Simulation summary

BiVCl<sub>6</sub> in #148, +1% uniaxial strain along [0001] by LDA -> cell volume per atom 22.2 Å³/atom
Fe<sub>3</sub>Al<sub>4</sub> in #12 by PBEsol+DMFT -> largest paramagnetic-state d-shell local moment at long times 1.025 μ_B, largest equal-time local magnetic moment of any d shell 1.982 μ_B, quasiparticle mass enhancement factor m*/m<sub>b</sub> 2.438
BaZnPb<sub>6</sub> in #123 by PBEsol (remark: without LO-TO splitting) -> top zone-centre optical mode 110 cm-1
Sn<sub>2</sub>LaPt in #63 by r2SCAN+SOC (remark: doubtful: it includes the strain energy of another functional's geometry) -> ΔE<sub>f</sub> -0.85 eV per atom
HfCoSi in #62, +1% biaxial strain in the (010) plane by r2SCAN -> distance from cobalt to the furthest atom in its first coordination sphere 2.471 angstrom, out-of-plane strain normal to (010) -0.854 %
Pb<sub>5</sub>CdSeTe<sub>5</sub> in #156, -0.8% biaxial strain in the (0001) plane by HSE06 -> cell volume per atom 32.3 Å³/atom
ordered Cs<sub>0.25</sub>Rb<sub>0.25</sub>Li<sub>0.5</sub>Br in #44, +2.4% shear strain between [100] and [010] by HSE06+BSE -> binding energy E<sub>bind</sub> of the lowest momentum-direct exciton 0.664 eV, energy of the lowest optically active exciton 4.652 eV, 589 nm refractive index with excitonic contributions included 1.835
Fe<sub>3</sub>Ni<sub>2</sub> in #166 by r2SCAN -> volumetric mass density 8.277 g/cc, avg. NN distance r<sub>NN</sub> 2.490 angstrom, cell parameter a 2.527 angstrom, c-axis lattice parameter 31.01 angstrom, mean Fe-site bond distance (CN = 12) 2.542 angstrom
MnFePtNi<sub>5</sub> in #38, +1% uniaxial strain along [100] by r2SCAN -> total magnetic moment per atom 1.35 Bohr magnetons per atom
Hg2Mg3S4Se in R3m by r2SCAN -> harmonic average of the effective mass of holes over crystal directions 0.361 mₑ
Pb<sub>3</sub>Cu<sub>2</sub>SSe<sub>4</sub> in #160 by PBEsol -> cell volume per atom 22.0 Å³/atom
NaAgS in #67 by r2SCAN -> harmonic average of the effective mass of holes over crystal directions 0.812 mₑ
Ge<sub>2</sub>Sb<sub>2</sub>Se<sub>5</sub> in #156 by r2SCAN+rVV10 -> D(E) averaged from about 0.4 eV below to about 0.4 eV above E<sub>F</sub> 0.317 states/eV per atom, E − E(P-3m1 order, 29% unlike pairs) 47.06 meV/atom
MgMoIr<sub>2</sub> in #123 by GW (G0W0@PBEsol) -> D(E) averaged from about 0.2 eV below to about 0.2 eV above E<sub>F</sub> 0.491 states/eV per atom, mean Fermi speed 6.694 10⁵ m/s
HfTi<sub>2</sub>Se<sub>6</sub> in #12 by LDA -> D(E) averaged from about 0.2 eV below to about 0.2 eV above E<sub>F</sub> 0.241 states/eV per atom
Cr<sub>3</sub>Rh<sub>4</sub> in #139, -1.5% biaxial strain in the (001) plane by PBEsol -> calculated band gap 0.00 eV
Pd<sub>3</sub>InSn<sub>2</sub> in #191, P6/mmm order with 30% unlike pairs by BLYP (remark: doubtful: it includes the strain energy of another functional's geometry) -> E − E(P6/mmm order, 60% unlike pairs) 26.83 meV/atom
TiZnGa in #194 by HSE12s -> bulk modulus 121 GPa
ordered Sn<sub>0.8</sub>Ge<sub>0.2</sub>Te in #79 by MS0 -> calculated lowest direct band-gap energy E<sub>dir</sub> 0.284 eV
double perovskite Ba2YSbO6 in Fm-3m, +2.25% shear strain between [110] and [001] by PBEsol (remark: doubtful) -> harmonic average of the effective mass of holes over crystal directions 1.258 mₑ
V<sub>2</sub>Ta<sub>3</sub>Nb<sub>2</sub>C<sub>7</sub> in #160, +2.4% uniaxial strain along [0001] by r2SCAN -> average strain perpendicular to the loading direction -0.611 %
quaternary Heusler MnFeCoGa in #216, +1.5% biaxial strain in the (001) plane, other dimensions held by PBEsol -> total magnetic moment per atom 0.76 Bohr magnetons per atom [observed: unstrained MnFeCoGa (F-43m): saturation moment per atom 0.8025 μB (5 K, SQUID magnetometry)]
Magnéli phase V<sub>8</sub>O<sub>15</sub>, +2.25% uniaxial strain along [010], other dimensions held by HSE06 -> largest single-site spin moment (m<sub>max</sub>) 1.419 μ_B
CoNi<sub>3</sub>Cu<sub>4</sub> in #99 by LDA -> total magnetic moment per atom 0.40 Bohr magnetons per atom